compound	space group	case	measured	functional	remark	cell volume per atom [A^3/atom]
Ta3Ni	P4/mmm	-	-	OFR2	-	16.0
ZnHg3Se4	I-42m	-	-	PBEsol	-	27.0
Al3B2As5	R3m	-	-	r2SCAN	-	19.2
Cu3ZnAl2	P4/mmm	-	-	PBEsol	-	12.7
Ti4Ni3PtGe4	P-43m	-	-	PET-OMAD-S (machine-learned potential)	-	15.3
TiMo5	P4/mmm	-	-	PBEsol	-	15.3
SrAlAgSn2	I-4m2	-	-	PBEsol+D3(BJ)	-	24.0
CaO2	Cmcm	-	-	HSE06	-	14.3
B1 HfN	-	-	volume 11.53 Å³/atom (diffraction)	TM	-	11.4
Pb3SnS2Se2	Cmmm	at 4 GPa	-	HSE06	-	25.7
Pb2Zn2Se3Te	Pm	-	-	PET-OMAD-S (machine-learned potential)	-	28.0
CrTiSi2C4	P3m1	-	-	MACE-MPA-0 (machine-learned potential)	-	11.2
MgIn2ZrN4	I-42m	-	-	PBEsol	-	14.8
Cd2SnO4	Pbam	-	volume 12.51 Å³/atom (diffraction)	SevenNet-0 (machine-learned potential)	-	13.3
ilmenite-type ZnSnO3	R-3	-	-	optB88-vdW	-	11.8
InGaSeS	Pm	-	-	HISS	-	30.2
Sc4RuCo	I422	-	-	r2SCAN+rVV10	-	19.0
SrAl3Si	I4mm	-	-	HISS	-	21.1
chalcopyrite AgAlS2	I-42d	-2% uniaxial strain along [001]	unstrained AgAlS2 (I-42d): volume 20.80 Å³/atom (diffraction)	r2SCAN	-	21.1
InSb	R-3m	-	InSb (F-43m): volume 33.85 Å³/atom (diffraction)	HSE06	-	27.9
TaSiC2	R3m	-	-	SCAN+rVV10	-	12.1
ZnGa2SnAs4	I-42m	-	-	PET-MAD-S 1.6 (machine-learned potential)	-	24.1
antiperovskite Ca3SnO	-	-1.5% uniaxial strain along [111]	unstrained Ca3SnO (Pm-3m): volume 22.59 Å³/atom (diffraction)	HSE06	-	22.2
ZrSnO4	C2/m	-	-	r2SCAN	-	14.5
ScHf3O2S2	P3m1	-	-	SevenNet-0 (machine-learned potential)	doubtful: it relaxed to a cell whose proportions differ from the given one's by over 8%	14.2
HfSnZrSe5Te	Cm	-	-	rVV10	-	27.7
Zr3Sb	Pm-3m	-	-	r2SCAN	-	22.1
MgCdHgZnS4	Pm	-	-	BEEF-vdW	-	24.3
In4NAs3	Amm2	-2.25% biaxial strain in the (001) plane	-	r2SCAN	-	24.4
vacancy-ordered double perovskite Rb2PdCl6	Fm-3m	-	volume 27.69 Å³/atom (diffraction)	WC	-	26.5
NiSi2	Fm-3m	+2.4% biaxial strain in the (111) plane	unstrained NiSi2 (Fm-3m): volume 13.17 Å³/atom (diffraction)	MACE-MPA-0 (machine-learned potential)	-	13.8
CaSb2	P21/m	-	-	PBEsol	-	27.1